Calculated properties

| crystal | space group | case | measured | theory | remark | result |
|---|---|---|---|---|---|---|
| HgI | F-43m, No. 216 | at p = 0.5 GPa | HgI (I4/mmm): band gap 2.37 eV (at 300 K, by optical absorption, on a single crystal) | rev-vdW-DF2 | - | calculated bandgap 0.00 eV |
| NTa2 | P-31m, No. 162 | uniaxial [1-100] strain of -1.2% | - | HSE12 | - | average volume per atom 13.1 Å³ per atom |
| TaRhCu4 | F-43m | - | - | SevenNet-l3i5 (machine-learned potential) | - | lowest optical-branch frequency at the BZ center (negative for an imaginary mode) 80.19 cm⁻¹ |
| Au4Mg3 | Immm, No. 71 | - | - | r2SCAN | - | ρ_calc 11.66 g/cc; average nearest-neighbor distance 2.800 Å; length of lattice vector a 3.395 Å; unit-cell parameter b 3.403 Å; unit-cell edge length c 21.22 Å; average nearest-neighbor distance at the 12-coordinate Mg site 2.967 Å |
| alpha-quartz GeO2 | P3_121, No. 152 | uniaxial [0001] strain of -1% | unstrained GeO2 (hexagonal, quartz type, P3121): band gap 6.6 eV | HSE06 | - | calculated minimum direct energy gap 5.642 eV |
| Sc2FeIn4Sn2 | I4/mmm | - | - | PBEsol | without LO-TO splitting | highest phonon wavenumber at q = 0 (without LO–TO splitting) 250 cm⁻¹ |
| AgIrW2 | Pmm2, No. 25 | at p = 4 GPa | - | PBEsol | - | average volume per atom 15.0 Å³ per atom |
| Ag2CuPTe4 | I-4, No. 82 | - | - | HSE06 | - | calculated bandgap 0.52 eV |
| HfPtTe6Zr | Cm, No. 8 | - | - | rVV10 | without LO-TO splitting | highest phonon wavenumber at q = 0 (without LO–TO splitting) 213 cm⁻¹ |
| Bi2CdK2Rb2 | R-3m, No. 166 | - | - | MACE-MPA-0 (machine-learned potential) | - | E_f -0.34 eV/atom |
| Ag2AuMg3 | P4/mmm, No. 123 | - | - | PBEsol | - | lowest optical-branch frequency at the BZ center (negative for an imaginary mode) 70.10 cm⁻¹; R at 589 nm 82.66 %; index of refraction at 589 nm 1.335; extinction coefficient at 589 nm 5.033; index of refraction at 193 nm 0.753; extinction coefficient at 193 nm 1.309 |
| Ag3AuCd2O8 | P-1, No. 2 | -2.4% biaxial strain parallel to (010) | - | HSE06 | - | calculated bandgap 2.09 eV |
| AlGa3N3P | Imm2, No. 44 | 42% unlike-species pairs, Cm ordering | - | MACE-MPA-0+D3(BJ) (machine-learned potential) | - | Hill-averaged shear modulus GH 58.20 GPa; Hill-averaged Young's modulus 149.4 GPa; highest Gamma-point phonon wavenumber of the calculated cell 600.9 cm⁻¹; relative energy E_rel (reference: R3m ordering) 12.69 meV/atom; ν (Hill average) 0.283; empirically estimated Vickers hardness 8.788 GPa |
| Re2Sn3Te10 | P-3m1, No. 164 | - | - | BEEF-vdW | - | E_f 0.12 eV/atom |
| IrO6SnSr2 | C2/m, No. 12 | - | - | MACE-MPA-0 (machine-learned potential) | - | Hill-averaged shear modulus GH 46.67 GPa; Hill-averaged Young's modulus 126.5 GPa; ν (Hill average) 0.355; longitudinal sound speed in the polycrystalline material 5.351 km/s; transverse acoustic velocity vT in polycrystalline form 2.535 km/s; ΘD (elastic) 358.3 K |
| Al2O4Zn spinel | Fd-3m, No. 227 | shear strain of +4.5% between the [001] and [110] directions | - | PBEsol | - | electron effective mass m* 0.34 m₀ |